Computed values

DFT (r2SCAN) predicts that GaCuU (P63mc) has a highest magnetic moment on any atom of 2.19 μB, a saturation magnetisation μ_0M_s of 0.00 T, a spin polarization ratio at the Fermi energy (absolute value) of 0.0 % and an energetic preference for ferromagnetism over the lowest-lying alternative ordering of -68 meV per magnetic atom.
DFT (r2SCAN) predicts that costibite (CoSbS) has a volume of 17.0 Å^3/atom. As measured, it has a volume of 17.15 Å³/atom (diffraction).
PBEsol+U+V (U and V by linear response) gives tetragonal V2MnO4 (I41/a) (element: V) a PBEsol+U+V max. site moment of 4.06 μB.
hybrid DFT (HSE06) gives ilmenite-type MgSiO3 a magnetic moment per atom of 0.00 μ_B/atom.